First-principles data

Calculations on LaYTe6 (Amm2) (+1% biaxial strain in the (001) plane, other dimensions held) with PBE+D3(BJ) yield a mean nearest-neighbor separation of 3.150 angstrom, a d_min(Te–first shell) of 3.091 angstrom and a d_max from Te to its first coordination shell of 3.383 angstrom.
With PET-OMat-S (machine-learned potential), we obtain for cubic Na4H3F (Pm-3m) a V/N of 13.7 Å³ per atom.
With PBEsol, we obtain for Cs2Ge2Cl3Br3 (Cm) an E_f of -1.33 eV per atom.
With PET-MAD-S 1.6 (machine-learned potential), we obtain for a sheet of MoSSe a mean in-plane stiffness (2D Young's modulus) of 108.2 N/m.
With PBEsol, we obtain for monoclinic InGa5N6 (Cm) ((001) biaxial strain, ε_∥ = -1.5%, ε_⊥ = 0) a strain energy per atom of 8.271 meV atom⁻¹ and an average in-plane stress (tensile positive) of -6.671 GPa.
Calculations on rhombohedral Bi7Sb (R3m) (uniaxial [0001] strain of +1%) with PBE yield a V/N of 36.6 Å³ per atom.
With PBEsol, we obtain for Zn2Al2O5 (P63/mmc) (-1% biaxial strain in the (10-10) plane) a V/N of 10.1 Å³ per atom.
Calculations on monoclinic TaW3Si8 (C2/m) with PBE yield an average DOS within approximately ±0.4 eV of the Fermi level of 0.211 states/eV per atom.
With LDA (VWN), we obtain for a 2D sheet of Ta2CTe2 an average DOS within approximately ±0.2 eV of the Fermi level of 0.207 states/eV per atom.
Calculations on K3MoBr6 (Fm-3m) (on the lattice of K3MoCl6) with SCAN yield a highest spin moment of any atom of 2.420 μB.
With SCAN, we obtain for tetragonal TaVSe5 (I4mm) (remark: doubtful) a highest spin moment of any atom of 1.303 μB.
In experiments on Mg0.5Zn0.5O (alloy), the band gap is 4.5 eV (film, metastable solid solution). Calculations on MgZnO2 (Pmc21) (+1.6% uniaxial strain along [100]) with GW (G0W0@PBEsol) yield a calculated band gap E_g of 3.78 eV.
With PBE, we obtain for tetragonal Ga2AlAs3 (I-4m2) (at the lattice parameters of In2AlAs3) a mean nearest-neighbor separation of 2.608 angstrom and an average Ga-site bond length (4 nearest neighbors) of 2.617 angstrom.
In the lab, CdTe (F-43m) shows a band gap of 1.4 eV (zincblende). Calculations on zinc-blende CdTe (F-43m) with PBE yield a calculated minimum direct band gap of 0.647 eV.
Calculations on Hf3CN2 (P2/m) (+2% biaxial strain in the (100) plane) with PBEsol yield an average DOS within approximately ±0.4 eV of the Fermi level of 0.261 states/eV per atom, a strain energy per atom of 16.27 meV atom⁻¹ and an average in-plane stress (tensile positive) of 10.92 GPa.
With GLLB-SC, we obtain for WZ AlAs a harmonic average of the effective mass of holes over crystal directions of 0.357 m_0.
With rev-vdW-DF2, we obtain for trigonal HfMoS3Te (P3m1) ((0001) biaxial strain, ε_∥ = +2%, ε_⊥ = 0) a mean nearest-neighbor separation of 2.559 angstrom, a d_min(Hf–first shell) of 2.552 angstrom and a d_max from Hf to its first coordination shell of 2.571 angstrom.
Calculations on trigonal ordered In0.5Ga0.5S (P-3m1) with PET-OMAD-S+D3(BJ) (machine-learned potential) yield a minimum optical phonon frequency ω_min at the Γ point (imaginary modes negative) of 16.09 cm^-1.
With PBE, we obtain for monoclinic ordered LiTa0.5Nb0.5O3 (C2/c) a harmonic average of the effective mass of holes over crystal directions of 1.637 m_0 and an energy relative to the C2 ordering of -0.247 meV atom⁻¹.
With PBE, we obtain for kesterite Ag2ZnSiSe4 (uniaxial [100] strain of +2%) a harmonic average of the effective mass of holes over crystal directions of 0.283 m_0, a strain energy per atom of 1.055 meV atom⁻¹ and a uniaxial tensile stress (negative in compression) of 0.701 GPa.
With r²SCAN, we obtain for SnPbSi4Ge6 (Pm) (-1.5% biaxial strain in the (010) plane) a d_max from Ge to its first coordination shell of 2.682 angstrom and a lattice strain Δd/d_0 of the (010) planes of 0.747 %.
Calculations on BaSrW2O8 (I-4) with PET-OMat-S (machine-learned potential) yield a bulk modulus B of 57 GPa.
Calculations on monoclinic YInAlN3 (C2/m) with PBE yield a harmonic average of the effective mass of holes over crystal directions of 0.603 m_0.
With GFN1-xTB (tight binding), we obtain for NbWS3Se (P3m1) a V/N of 17.0 Å³ per atom.
With PBE0@PBE, we obtain for a sheet of Sn3SO6 a CBM depth below vacuum of 2.81 eV.
With MACE-MPA-0 (machine-learned potential), we obtain for cubic MoOs2Al (Fm-3m) a V/N of 14.2 Å³ per atom.
Experiment gives NiFe (P4/mmm) a volume of 11.49 Å³/atom (diffraction). Calculations on rhombohedral NiFe (R-3m) with PET-OMat-S (machine-learned potential) yield a V/N of 10.4 Å³ per atom.
Calculations on orthorhombic ordered Sc0.5In0.25Al0.25N (Cmmm) with LDA yield an E_f of -1.51 eV per atom.
With GW (G0W0@PBE), we obtain for tetragonal Li2S (P42/mnm) a calculated band gap E_g of 4.28 eV.
With GFN1-xTB (tight binding), we obtain for trigonal SnSi5 (P3m1) (at the lattice parameters of GeSi5) a G_VRH of 32.31 GPa, a VRH Young's modulus of 87.54 GPa, an elastic modulus C11 of 147.6 GPa, an elastic modulus C12 of 79.07 GPa, an elastic modulus C13 of 68.73 GPa and an elastic modulus C33 of 176.9 GPa.
With MACE-MPA-0 (machine-learned potential), we obtain for tetragonal FePtNi6 (P4/mmm) an elastic modulus C44 of 126.1 GPa.
With PBEsol, we obtain for WTi2VS8 (Cmm2) (+3.6% biaxial strain in the (001) plane) an average DOS within approximately ±0.4 eV of the Fermi level of 0.594 states/eV per atom, a strain energy per atom of 28.39 meV atom⁻¹ and an average in-plane stress (tensile positive) of 6.647 GPa.